First-principles data

Zn2HgS2Te (I-4m2, #119), pressurized to 6 GPa | Stillinger-Weber (force field) | mean atomic volume: 22.9 Å³/atom
CsLiCdSe2 (C2) | GGA-PBEsol (remark: doubtful: it relaxed to a cell whose proportions differ from the given one's by over 8%) | mean atomic volume: 27.6 Å³/atom
ReB3 (R-3m, #166), +1.5% (0001) biaxial strain | r²SCAN | mean atomic volume: 9.3 Å³/atom
CClN (I4mm, #107), pressurized to 1.5 GPa | rVV10 | mean atomic volume: 19.7 Å³/atom [measured: CClN (Pmmn) at ambient pressure: volume = 21.63 Å³/atom (diffraction)]
V3FeCo4 (I4/mmm, #139) | GGA-PBEsol | mean atomic volume: 10.9 Å³/atom
PbCoS2 (P4/nmm, #129) | GGA-PBEsol | mean atomic volume: 18.5 Å³/atom
YCuSnS3 (P21/m, #11), -1.5% (001) biaxial strain | HSE | mean atomic volume: 21.7 Å³/atom
MoPd7Pt (Imm2, #44) | EAM (force field) | mean atomic volume: 15.0 Å³/atom
Cu2Se3 (Cmcm, #63) | rev-vdW-DF2 | mean atomic volume: 21.1 Å³/atom
Zr3TiPd12 (P-3m1, #164) | r2SCAN+D3(BJ)-ATM | mean atomic volume: 15.6 Å³/atom
NaCl-type YC | HISS+SOC | mean atomic volume: 16.3 Å³/atom
C2H5N11O2 (P-1, #2), pressurized to 1.5 GPa | r2SCAN+D3(BJ) | mean atomic volume: 9.4 Å³/atom [measured: C2H5N11O2 (P-1) at ambient pressure: volume = 10.44 Å³/atom (153 K, diffraction)]
InSbSeTe2 (R-3m, #166), R-3m ordered phase, 33% dissimilar pairs | rev-vdW-DF2 | mean atomic volume: 30.3 Å³/atom
Sr2CN2H2 (P-3m1, #164) | GGA-PBEsol | mean atomic volume: 16.5 Å³/atom
GePb3 (Pmmn, #59) | r²SCAN | mean atomic volume: 36.8 Å³/atom
Zr5BSn3 (P63/mcm, #193), uniaxial strain ε = -1% along [1-100] | PET-OMat-S (machine-learned potential) | mean atomic volume: 20.4 Å³/atom
TiVO4 (I-4m2), +0.75% biaxial strain in the (001) plane | PET-OMat-S (machine-learned potential) | mean atomic volume: 11.7 Å³/atom
Sr2Sb3AsP2 (P1, #1) | GGA-PBEsol | mean atomic volume: 27.6 Å³/atom
Mo3S4 (R-3, #148), uniaxial strain ε = -2.25% along [1-100] | GGA-PBEsol | mean atomic volume: 18.5 Å³/atom [measured: unstrained Mo3S4 (R-3): volume = 18.99 Å³/atom (diffraction)]
Pt2Ni3Pb4 (P3m1, #156), -1.5% (0001) biaxial strain | HSE | mean atomic volume: 18.4 Å³/atom
Ba3V2O8 (R-3m), -1% biaxial strain in the (0001) plane | HSE | mean atomic volume: 15.7 Å³/atom [measured: unstrained Ba3V2O8 (R-3m): volume = 15.70 Å³/atom (diffraction)]
Ni2AgCu5 (Pmm2, #25), uniaxial strain ε = -3% along [100] | PET-OMat-S (machine-learned potential) | mean atomic volume: 12.1 Å³/atom
HfRu2Cu (P4/mmm, #123), pressurized to 12 GPa | rSCAN | mean atomic volume: 13.8 Å³/atom
Pb2HgS2Cl2 (C2/m, #12) | HSE | mean atomic volume: 31.6 Å³/atom
WIr2Co (Amm2, #38) | GGA-PBEsol | mean atomic volume: 13.4 Å³/atom
LiH (P63/mmc, #194) | PBEsol+D3(BJ) | mean atomic volume: 8.5 Å³/atom [measured: LiH (Fm-3m): volume = 8.16 Å³/atom (diffraction)]
Zr6RuS (P-1, #2) | HSE | mean atomic volume: 20.9 Å³/atom
Ni2PdCuIn8 (P422, #89) | r²SCAN | mean atomic volume: 19.1 Å³/atom
MoRu8 (I4/mmm, #139) | GGA-PBEsol | mean atomic volume: 13.6 Å³/atom
MgCd3O4 (Cmmm, #65), P2/m atomic arrangement | HSE | mean atomic volume: 12.2 Å³/atom
La2STeH2 (P-3m1, #164) | GGA-PBEsol | mean atomic volume: 19.5 Å³/atom
MnFe5CoGe (P2/m, #10), +1% (100) biaxial strain | r²SCAN | mean atomic volume: 12.1 Å³/atom